Simulation summary

crystal & symmetry & case & experimental value & theory & remark & result \\
\hline
VMnCuF6 & P4_2nm & - & - & DFT-LDA & doubtful: it includes the strain energy of another functional's geometry & ΔEf -2.2 eV/atom \\
Al2PAs & Cm & - & - & PET-OMat-S (machine-learned potential) & - & mean atomic volume 22 Å³/atom \\
MoW2TiS8 & P3m1 & +3% uniaxial strain along [11-20], other dimensions held & - & DFT-LDA & doubtful & density of states within about 0.4 eV of the Fermi energy 0.143 states/eV per atom \\
CaH2 & Fm-3m & - & CaH2 (Pnma): formation enthalpy = -192.5 kJ/mol, or -0.665 eV/atom (298 K) & DFT (PBEsol) & - & ΔEf -0.6 eV/atom \\
Ga & Cmce & +1% uniaxial strain along [010] & unstrained Ga (Cmce): volume = 19.59 Å³/atom (diffraction) & DFT (PBEsol) & - & mean atomic volume 20 Å³/atom \\
MoNbN2 & P6_3/mmc & - & - & MACE-MPA-0 (machine-learned potential) & - & ΔEf -0.7 eV/atom \\
wurtzite CdTe & P63mc & - & CdTe (F-43m): formation enthalpy = -92 kJ/mol (298 K) & PET-OMat-S (machine-learned potential) & - & ΔEf -0.5 eV/atom \\
PdSr2O3 & Immm & +3.6% biaxial strain in the (001) plane, other dimensions held & - & PET-OMat-S (machine-learned potential) & - & E_strained − E_unstrained 26.07 meV per atom; direction-averaged in-plane stress σip (positive for tension) 6.733 GPa \\
CaHI & P6_3/mmc & - & - & WC & - & ΔEf -1.3 eV/atom \\
SnGe3Te4 & Cm & +2.4% biaxial strain in the (001) plane, other dimensions held & - & SCAN & doubtful & mh* (harmonic average over directions) 0.125 m_0 \\
GaAlN2 & P3m1 & -1.5% biaxial strain in the (0001) plane & - & r2SCAN meta-GGA & - & theoretical bandgap energy 3.3 eV \\
Ru5Co & P-3m1 & - & - & WC & - & magnetic moment 0.2 μB/atom \\
SnO & Pmn2_1 & - & SnO (tetragonal, P4/nmm): formation enthalpy = -280.71 kJ/mol, or -1.4547 eV/atom (298 K) & rev-vdW-DF2 & - & ΔEf -1.4 eV/atom \\
Ni2GeSi & Pmm2 & +1% biaxial strain in the (001) plane & - & WC & - & density of states within about 0.2 eV of the Fermi energy 0.310 states/eV per atom; average band velocity magnitude at EF 5.795 10⁵ m/s \\
TaSi3C4 & P3m1 & +3% uniaxial strain along [11-20] & - & WC & - & density of states within about 0.4 eV of the Fermi energy 0.153 states/eV per atom \\
MnVAsP & P3m1 & - & - & DFT (PBEsol) & - & density of states within about 0.2 eV of the Fermi energy 0.708 states/eV per atom; average band velocity magnitude at EF 2.265 10⁵ m/s; spin polarization near EF -1.97 %; maximum spin magnetic moment on a single atom 1.846 μ_B \\